Simulation summary

With GGA-PBE, we obtain for Co$_{2}$Mn$_{3}$NiP$_{3}$ in Amm2, No. 38 a net magnetic moment μ of 0.94 μ_B/atom.
With r2SCAN+D4, we obtain for BiBrCl$_{2}$ in P2$_{1}$/c, No. 14 a volumetric mass density of 5.31 g cm⁻³ and an energy relative to competing phases of 11 meV/atom.
With r²SCAN, we obtain for InMgPt$_{2}$ in I4/mmm, No. 139 an atomic volume of 16.5 A^3/atom.
With r²SCAN, we obtain for Lu$_{2}$PaS$_{4}$ in P2/m, No. 10 (without spin polarization) a volumetric mass density of 7.46 g cm⁻³, a cohesive energy E$_{c}$ of 5.92 eV per atom and an electronic density of states at the Fermi level N(E$_{F}$) of 0.982 per eV per atom.
With r²SCAN, we obtain for BeF$_{4}$KLi in P6$_{3}$, No. 173 a computed minimum direct band gap of 7.87 eV.
Calculations on Sc2(SO3)(SO4)2 in P-1 with G0W0 from r2SCAN yield a computed difference between the direct and fundamental G0W0 band gaps without excitonic effects of 0.03 eV.
With r²SCAN, we obtain for Cu$_{3}$Eu$_{2}$Ir in R$\bar{3}$m, No. 166 a largest atomic magnetic moment of 6.79 μB, a J$_{s}$ of 1.57 T, a magnitude of the spin polarisation P at the Fermi energy of 43 % and an energy gain of the FM state over the most stable alternative spin configuration of 15 meV per magnetic atom.
With r²SCAN, we obtain for Co$_{4}$Gd$_{3}$Si$_{6}$Zn$_{2}$ in I4/mmm, No. 139 an E$_{form}$ of -0.63 eV per atom.
With r2SCAN+U, we obtain for NaTl2CeF6 in #225 an atomic volume of 18.3 A^3/atom.
With r²SCAN, we obtain for LaAl2 in P6/mmm a B$_{0}$ of 63 GPa. In experiments on LaAl2 (Fd-3m), the bulk modulus is 69 GPa.
Calculations on potassium digermanate (K$_{2}$Ge$_{2}$O$_{5}$) in P1, No. 1 with r²SCAN yield a volumetric mass density of 3.21 g cm⁻³ and a cohesive energy E$_{c}$ of 4.47 eV per atom.
Calculations on Ag$_{2}$Cl$_{5}$Pd in P$\bar{1}$, No. 2 with G0W0 from r2SCAN, before the exciton yield a computed E$_{g}$ (G0W0, no excitonic correction) of 0.43 eV.
Calculations on LiO$_{8}$V$_{3}$Zn$_{2}$ in C2/m, No. 12 with r2SCAN+U yield a volume expansion on Li insertion, relative to the empty host of 1.3 %, an average voltage for complete lithium deintercalation of 3.64 V, an average lithium binding energy E$_{b}$ of 3.64 eV per atom, an energy above the convex hull of competing phases for the host emptied of all lithium of 60 meV/atom and an energy above hull (E$_{hull}$) of the Li-free host framework of 60 meV/atom.
Calculations on CuI$_{2}$Li in P3m1, No. 156 with r2SCAN+rVV10 yield a modulus of rigidity of 9 GPa and an E-modulus of 24 GPa.
Calculations on Li4GeO4 in Cmcm with HSE yield an atomic volume of 9.5 A^3/atom. Experimentally, it has a volume of 9.60 Å³/atom (diffraction).
With GGA-PBE, we obtain for MnFeVTe3 in R3m a volumetric mass density of 6.74 g cm⁻³, an energy relative to competing phases of 206 meV/atom, a cohesive energy E$_{c}$ of 3.59 eV per atom and an electronic density of states at the Fermi level N(E$_{F}$) of 1.31 per eV per atom.
Calculations on Au$_{2}$Nb$_{4}$OsTa$_{2}$ in I4/mmm, No. 139 with r²SCAN yield a net magnetic moment μ of 0.00 μ_B/atom.
With r²SCAN, we obtain for As$_{2}$LiNi$_{4}$ in P4$_{2}$/mnm, No. 136 an E$_{form}$ of -0.37 eV per atom.
Calculations on BrRa$_{2}$Sb in R$\bar{3}$m, No. 166 with HSEsol yield an E$_{form}$ of -1.58 eV per atom.
Calculations on BeN$_{2}$Ta in P6$_{3}$mc, No. 186 with r²SCAN yield a volumetric mass density of 9.53 g cm⁻³, an energy relative to competing phases of 165 meV/atom, a cohesive energy E$_{c}$ of 6.44 eV per atom and an electronic density of states at the Fermi level N(E$_{F}$) of 0.44 per eV per atom.
With GGA-PBE, we obtain for F$_{7}$LiY$_{2}$ in P4/mbm, No. 127 an E$_{form}$ of -3.86 eV per atom.
With HSE, we obtain for scheelite lithium yttrium fluoride a computed minimum direct band gap of 10.29 eV, a volumetric mass density of 3.97 g cm⁻³ and an energy relative to competing phases of -31 meV/atom. Experimentally, it has a band gap of 10.3 eV (scheelite, single crystal) and a density of 3.98 g/cm³ (single crystal, 300 K).
Calculations on Sn2OF2 in C2/m with r2SCAN+rVV10 yield a computed minimum direct band gap of 2.76 eV.
Calculations on sodamide (NaNH$_{2}$) in P4$_{2}$22, No. 93 with r²SCAN yield a net magnetic moment μ of 0.00 μ_B/atom.